First-principles data

Task: estimate the PBEsol result for S-site Se (SeS) in PbS2Sn [R-3m] (1 in 14).
Answer: a-axis lattice constant 4.114 Å, average distance from the dopant site to its 6 nearest neighbors 2.973 Å and per-atom volume change ΔV/V0 0.885 %

Q: What does PBE+D3(BJ) give for BiSb3Te6 [Cm]?
A: The a-axis lattice constant is 7.457 Å, the cell length b is 4.305 Å and the cell parameter along the c axis is 20.13 Å.

Q: What does PBE give for C-site N (NC) (site 3 of 3) in 6H-CSi [P63mc] (1 in 24)?
A: The a-axis lattice constant is 3.090 Å, the cell parameter along the c axis is 15.15 Å, the average distance from the dopant site to its 4 nearest neighbors is 1.927 Å and the per-atom volume change ΔV/V0 is -0.410 %.

Q: What does PBE give for CaF2 [I4/mmm] (under +1% of biaxial strain in the (001) plane)?
A: The a-axis lattice constant is 3.939 Å and the cell parameter along the c axis is 5.487 Å.

Task: estimate the r2SCAN result for In8O11N [P1] (close pair).
Answer: a-axis lattice constant 7.908 Å, cell length b 7.884 Å, cell parameter along the c axis 7.995 Å and closest separation of the N atom pair 2.801 Å

Task: estimate the r2SCAN result for Sn-site Al (AlSn) in half-Heusler PdSnZr (1 in 8).
Answer: a-axis lattice constant 6.343 Å, average distance from the dopant site to its 4 nearest neighbors 2.692 Å and per-atom volume change ΔV/V0 -0.698 %

Measurements on Li2SO4 (P21/c) find a = 8.474 Å (diffraction, on the paper's own axes) and a density of 2.22 g/cm³ (298 K).
Task: estimate the PBE result for β-Li2SO4 [P21/c].
Answer: a-axis lattice constant 8.534 Å, cell length b 5.009 Å, cell parameter along the c axis 8.348 Å, mass density 2.148 g/cm³, avg. NN distance rNN 1.619 Å and interaxial angle β in the conventional cell 107.7 degrees

Task: estimate the r2SCAN result for Ta-site Pb (PbTa) (site 1 of 2) in C6Hf2NbTa3 [P2/m] (1 in 6).
Answer: a-axis lattice constant 5.577 Å, cell length b 3.233 Å, cell parameter along the c axis 7.947 Å, average distance from the dopant site to its 6 nearest neighbors 2.398 Å and per-atom volume change ΔV/V0 3.489 %

Q: What does LDA give for GeSi3 [C2/m]?
A: The a-axis lattice constant is 12.79 Å, the cell length b is 3.863 Å, the cell parameter along the c axis is 6.683 Å, the mass density is 3.205 g/cm³, the avg. NN distance rNN is 2.348 Å and the interaxial angle β in the conventional cell is 100.0 degrees.

Task: estimate the PBE+D3(BJ) result for V substituting for Nb in NbWSe3Te [P3m1] (1 in 4).
Answer: a-axis lattice constant 3.371 Å, cell parameter along the c axis 13.03 Å, average distance from the dopant site to its 6 nearest neighbors 2.613 Å and per-atom volume change ΔV/V0 -1.058 %

Q: What does PBE give for N-site C (CN) (site 1 of 6) in Al5GaN6 [Cm] (16.7% C)?
A: The a-axis lattice constant is 11.67 Å, the cell length b is 3.111 Å, the cell parameter along the c axis is 7.597 Å, the average distance from the dopant site to its 4 nearest neighbors is 1.992 Å and the per-atom volume change ΔV/V0 is 2.961 %.

Experiment gives O2Ti (Pbcn) a = 4.531, b = 5.501, c = 4.906 Å (powder, on the paper's own axes) and a density of 4350 kg/m³, or 4.35 g/cm³ (α-PbO2 type, theoretical density from unit cell).
Task: estimate the PBEsol result for columbite O2Ti.
Answer: a-axis lattice constant 4.539 Å, cell length b 5.498 Å, cell parameter along the c axis 4.882 Å, mass density 4.353 g/cm³, avg. NN distance rNN 1.869 Å and shortest interatomic distance d_min 1.869 Å

In the lab, HfN (Fm-3m) shows a = 4.53 Å (cubic, 298 K) and a density of 13.84 g/cm³ (fcc, theoretical density).
Task: estimate the r2SCAN result for rock-salt HfN [Fm-3m].
Answer: a-axis lattice constant 4.511 Å, mass density 13.93 g/cm³, avg. NN distance rNN 2.256 Å and shortest interatomic distance d_min 2.256 Å

Task: estimate the PBEsol result for Se-site As (AsSe) in a sheet of PtSe2 (1 in 24).
Answer: a-axis lattice constant 3.711 Å, geometric thickness (center to center of the outermost atoms) 2.640 Å, average distance from the dopant site to its 3 nearest neighbors 2.447 Å and change in the in-plane area per atom 0.652 %

Q: What does PBE+D3(BJ) give for S-site As (AsS) (site 4 of 4) in MoS2Te2W [Pm] (25% As)?
A: The a-axis lattice constant is 6.274 Å, the cell length b is 3.261 Å, the cell parameter along the c axis is 12.65 Å, the average distance from the dopant site to its 3 nearest neighbors is 2.677 Å and the per-atom volume change ΔV/V0 is -0.237 %.

Q: What does LDA give for SnSi5 [C2/m]?
A: The a-axis lattice constant is 13.11 Å, the cell length b is 3.947 Å, the cell parameter along the c axis is 11.19 Å and the interaxial angle β in the conventional cell is 115.3 degrees.

Q: What does r2SCAN give for CNY [C2/m]?
A: The a-axis lattice constant is 6.532 Å, the cell length b is 3.755 Å, the cell parameter along the c axis is 6.954 Å, the mass density is 4.488 g/cm³, the avg. NN distance rNN is 1.698 Å and the interaxial angle β in the conventional cell is 94.31 degrees.

Experimentally, unstrained CaSi2 (3-layer polytype, R-3m) has a = 3.825, c = 15.882 Å (powder X-ray diffraction).
Q: What does PBEsol give for 3R-CaSi2 [R-3m] (under -1.2% of biaxial strain in the (0001) plane)?
A: The a-axis lattice constant is 3.764 Å and the cell parameter along the c axis is 15.75 Å.

In the lab, AgNa3S2 (Ibam) shows a = 6.38, b = 12.581, c = 6.896 Å (diffraction, on the paper's own axes).
Q: What does r2SCAN give for AgNa3S2 [Ibam]?
A: The a-axis lattice constant is 6.381 Å, the cell length b is 12.54 Å and the cell parameter along the c axis is 6.858 Å.

Q: What does r2SCAN give for In substituting for Ge (site 3 of 5) in Ge5SiN8 [Pm] (20% In)?
A: The a-axis lattice constant is 8.305 Å, the cell length b is 3.084 Å, the cell parameter along the c axis is 8.035 Å, the average distance from the dopant site to its 4 nearest neighbors is 2.056 Å and the per-atom volume change ΔV/V0 is 6.701 %.

Task: estimate the PBEsol result for HgZnSSe [Pmm2].
Answer: a-axis lattice constant 4.009 Å, cell length b 4.064 Å and cell parameter along the c axis 5.812 Å

Q: What does r2SCAN give for C-site As (AsC) (site 3 of 3) in ordered Sn0.2Si0.8C [I-4m2] (1 in 25)?
A: The a-axis lattice constant is 3.195 Å, the cell parameter along the c axis is 22.83 Å, the average distance from the dopant site to its 4 nearest neighbors is 2.240 Å and the per-atom volume change ΔV/V0 is 2.774 %.

In the lab, Ag2O7P2Pd (C2/c) shows a = 15.739, b = 5.718, c = 8.187 Å (single crystal, 293 K, single-crystal X-ray diffraction, on the paper's own axes).
Task: estimate the PBE result for Ag2O7P2Pd [C2/c].
Answer: a-axis lattice constant 16.53 Å, cell length b 5.686 Å, cell parameter along the c axis 8.633 Å and interaxial angle β in the conventional cell 120.9 degrees

Q: What does r2SCAN give for Te-site As (AsTe) in CdS3TeZn3 [P3m1] (1 in 4)?
A: The a-axis lattice constant is 3.973 Å, the cell parameter along the c axis is 13.29 Å, the average distance from the dopant site to its 4 nearest neighbors is 2.395 Å and the per-atom volume change ΔV/V0 is -2.078 %.